Calculated properties

In experiments on CuFeS2 (I-42d), the formation enthalpy is -194 kJ/mol (at 298.15 K, from equilibrium measurements). When CuFeS2 (space group I-42d) is calculated with r2SCANh, the formation energy per atom is -0.60 eV atom⁻¹. When Yb-211 (CuYb₂BaO₅) is calculated with PBE+D3, the magnetic moment is 0.11 Bohr magnetons per atom. We ran MS2 on cubic In₂HgS₄ (space group Fd3̄m) and found that its formation energy per atom is -0.49 eV atom⁻¹. When tetragonal PbBrF (space group P4/nmm) is calculated with DFT (r2SCAN), the formation energy per atom is -1.86 eV atom⁻¹.